Within G₀W₀@r2SCAN, SrBi2O6 (P-31m) (start: r²SCAN) is found to have a lowest direct QP gap from one-shot GW starting from r2SCAN of 3.33 eV and a smallest vertical gap minus band gap by single-shot GW on r2SCAN orbitals of 0.22 eV.
Within G₀W₀@r2SCAN, CaGa2P2 (P63/mmc, hexagonal) (start: r²SCAN) is found to have a lowest direct QP gap from one-shot GW starting from r2SCAN of 1.68 eV and a smallest vertical gap minus band gap by single-shot GW on r2SCAN orbitals of 0.66 eV.
cassiterite (tin dioxide) (start: r²SCAN) was studied in G₀W₀@r2SCAN, where its lowest direct QP gap from one-shot GW starting from r2SCAN equals 3.41 eV and its smallest vertical gap minus band gap by single-shot GW on r2SCAN orbitals equals 0.00 eV. In the lab, SnO2 (P42/mnm) shows a band gap of 3.47 eV (298 K).
NaInS2 (R-3m, rhombohedral) (start: r²SCAN) was studied in G₀W₀@r2SCAN, where its lowest direct QP gap from one-shot GW starting from r2SCAN equals 3.54 eV and its smallest vertical gap minus band gap by single-shot GW on r2SCAN orbitals equals 0.24 eV.
Within G₀W₀@r2SCAN, Sc2Ti2O7 (C2/m, monoclinic) (start: r²SCAN) is found to have a lowest direct QP gap from one-shot GW starting from r2SCAN of 6.08 eV and a smallest vertical gap minus band gap by single-shot GW on r2SCAN orbitals of 0.11 eV.
ZnGa2GeN4 (I-42m, tetragonal) (start: r²SCAN) was studied in G₀W₀@r2SCAN, where its lowest direct QP gap from one-shot GW starting from r2SCAN equals 3.25 eV and its smallest vertical gap minus band gap by single-shot GW on r2SCAN orbitals equals 0.00 eV. Measurements on ZnGa2GeN4 (alloy, P63mc) find a band gap of 3.02 eV.
ordered Cd0.5Zn0.5Te (I-42d, tetragonal) (start: r²SCAN) was studied in G₀W₀@r2SCAN, where its lowest direct QP gap from one-shot GW starting from r2SCAN equals 2.08 eV and its smallest vertical gap minus band gap by single-shot GW on r2SCAN orbitals equals 0.00 eV.
NdSc3Zr4O14 (R-3m, rhombohedral) was studied in G₀W₀@r2SCAN (remark: 4f levels left out), where its lowest direct QP gap from one-shot GW starting from r2SCAN equals 4.23 eV and its smallest vertical gap minus band gap by single-shot GW on r2SCAN orbitals equals 0.03 eV.
Within G₀W₀@r2SCAN, SbSiTe3 (R-3, rhombohedral) (start: r²SCAN) is found to have a lowest direct QP gap from one-shot GW starting from r2SCAN of 0.78 eV and a smallest vertical gap minus band gap by single-shot GW on r2SCAN orbitals of 0.00 eV. Experiment gives SbSiTe3 (R-3) a band gap of 0.6 eV (powder, optical absorption edge).
Ga7Sb(BF4)8 (I-42m, tetragonal) (start: r²SCAN) was studied in G₀W₀@r2SCAN, where its lowest direct QP gap from one-shot GW starting from r2SCAN equals 3.88 eV and its smallest vertical gap minus band gap by single-shot GW on r2SCAN orbitals equals 0.03 eV.
Within G₀W₀@r2SCAN, ilmenite-type ZnTiO3 (R-3) (start: r²SCAN) is found to have a lowest direct QP gap from one-shot GW starting from r2SCAN of 5.18 eV and a smallest vertical gap minus band gap by single-shot GW on r2SCAN orbitals of 0.02 eV. Experiment gives ZnTiO3 (R-3) a band gap of 3.06 eV.
Within G₀W₀@r2SCAN, cubic molybdenum hexafluoride (Im-3m, cubic) (start: r²SCAN) is found to have a lowest direct QP gap from one-shot GW starting from r2SCAN of 8.94 eV and a smallest vertical gap minus band gap by single-shot GW on r2SCAN orbitals of 0.10 eV.
Within G₀W₀@r2SCAN, Tl2CdBr8 (C2/m, monoclinic) (start: r²SCAN) is found to have a lowest direct QP gap from one-shot GW starting from r2SCAN of 2.75 eV and a smallest vertical gap minus band gap by single-shot GW on r2SCAN orbitals of 0.05 eV.
ZnBe2Se3 (Cc, monoclinic) (start: r²SCAN) was studied in G₀W₀@r2SCAN, where its lowest direct QP gap from one-shot GW starting from r2SCAN equals 4.41 eV and its smallest vertical gap minus band gap by single-shot GW on r2SCAN orbitals equals 0.27 eV.
BeHgGe2As4 (I-4, tetragonal) (start: r²SCAN) was studied in G₀W₀@r2SCAN, where its lowest direct QP gap from one-shot GW starting from r2SCAN equals 0.82 eV and its smallest vertical gap minus band gap by single-shot GW on r2SCAN orbitals equals 0.00 eV.
Within G₀W₀@r2SCAN, clinoenstatite (magnesium metasilicate) (start: r²SCAN) is found to have a lowest direct QP gap from one-shot GW starting from r2SCAN of 8.43 eV and a smallest vertical gap minus band gap by single-shot GW on r2SCAN orbitals of 0.00 eV. Experimentally, MgSiO3 (enstatite, Pbca) has a band gap of 8.8 eV (300 K, normal-incidence specular reflectance).
Within G₀W₀@r2SCAN, ordered ZnGe0.5Si0.5P2 (I-4, tetragonal) (start: r²SCAN) is found to have a lowest direct QP gap from one-shot GW starting from r2SCAN of 2.17 eV and a smallest vertical gap minus band gap by single-shot GW on r2SCAN orbitals of 0.12 eV.
Ba2Sc2O5 (Pbam, orthorhombic) (start: r²SCAN) was studied in G₀W₀@r2SCAN, where its lowest direct QP gap from one-shot GW starting from r2SCAN equals 4.72 eV and its smallest vertical gap minus band gap by single-shot GW on r2SCAN orbitals equals 0.13 eV.
TlAcO3 (P21/m, monoclinic) was studied in G₀W₀@r2SCAN, where its lowest direct QP gap from one-shot GW starting from r2SCAN equals 3.04 eV and its smallest vertical gap minus band gap by single-shot GW on r2SCAN orbitals equals 0.32 eV.
MgSiAsP (I212121, orthorhombic) (start: r²SCAN) was studied in G₀W₀@r2SCAN, where its lowest direct QP gap from one-shot GW starting from r2SCAN equals 2.24 eV and its smallest vertical gap minus band gap by single-shot GW on r2SCAN orbitals equals 0.00 eV.
wurtzite GaN (P63mc) (start: r²SCAN) was studied in G₀W₀@r2SCAN, where its lowest direct QP gap from one-shot GW starting from r2SCAN equals 3.51 eV and its smallest vertical gap minus band gap by single-shot GW on r2SCAN orbitals equals 0.00 eV. Experiment gives GaN (P63mc) a band gap of 3.4 eV (wurtzite, at Γ).
Ba2AuScO4 (P4/mmm, tetragonal) (start: r²SCAN) was studied in G₀W₀@r2SCAN, where its lowest direct QP gap from one-shot GW starting from r2SCAN equals 3.56 eV and its smallest vertical gap minus band gap by single-shot GW on r2SCAN orbitals equals 0.09 eV.
Sr2Ti3O8 (C2/m, monoclinic) (start: r²SCAN) was studied in G₀W₀@r2SCAN, where its lowest direct QP gap from one-shot GW starting from r2SCAN equals 5.18 eV and its smallest vertical gap minus band gap by single-shot GW on r2SCAN orbitals equals 0.18 eV.
Mg2AsN3 (Cmc21, orthorhombic) (start: r²SCAN) was studied in G₀W₀@r2SCAN, where its lowest direct QP gap from one-shot GW starting from r2SCAN equals 4.80 eV and its smallest vertical gap minus band gap by single-shot GW on r2SCAN orbitals equals 0.09 eV.
Within G₀W₀@r2SCAN, calcium plumbate (Pbam, orthorhombic) (start: r²SCAN) is found to have a lowest direct QP gap from one-shot GW starting from r2SCAN of 3.31 eV and a smallest vertical gap minus band gap by single-shot GW on r2SCAN orbitals of 0.19 eV.
Within G₀W₀@r2SCAN, ScInS3 (Cmc21, orthorhombic) (start: r²SCAN) is found to have a lowest direct QP gap from one-shot GW starting from r2SCAN of 3.21 eV and a smallest vertical gap minus band gap by single-shot GW on r2SCAN orbitals of 0.08 eV.
ordered BeGeAs1.5P0.5 (C2, monoclinic) (start: r²SCAN) was studied in G₀W₀@r2SCAN, where its lowest direct QP gap from one-shot GW starting from r2SCAN equals 1.87 eV and its smallest vertical gap minus band gap by single-shot GW on r2SCAN orbitals equals 0.37 eV.
Within G₀W₀@r2SCAN, BiAl2Se4 (P4/nnc, tetragonal) (start: r²SCAN) is found to have a lowest direct QP gap from one-shot GW starting from r2SCAN of 3.47 eV and a smallest vertical gap minus band gap by single-shot GW on r2SCAN orbitals of 0.05 eV.
Ca6HfO8 (Fm-3m, cubic) (start: r²SCAN) was studied in G₀W₀@r2SCAN, where its lowest direct QP gap from one-shot GW starting from r2SCAN equals 6.99 eV and its smallest vertical gap minus band gap by single-shot GW on r2SCAN orbitals equals 0.00 eV.
Within G₀W₀@r2SCAN, BaW2O6 (C2/m, monoclinic) (start: r²SCAN) is found to have a lowest direct QP gap from one-shot GW starting from r2SCAN of 3.06 eV and a smallest vertical gap minus band gap by single-shot GW on r2SCAN orbitals of 0.14 eV.
Within G₀W₀@r2SCAN, ordered Hg0.2Cd0.8S (R3m, rhombohedral) (start: r²SCAN) is found to have a lowest direct QP gap from one-shot GW starting from r2SCAN of 1.63 eV and a smallest vertical gap minus band gap by single-shot GW on r2SCAN orbitals of 0.00 eV.
Within G₀W₀@r2SCAN, scheelite-type neodymium arsenate (start: r²SCAN) (remark: 4f levels left out) is found to have a lowest direct QP gap from one-shot GW starting from r2SCAN of 7.13 eV and a smallest vertical gap minus band gap by single-shot GW on r2SCAN orbitals of 0.00 eV.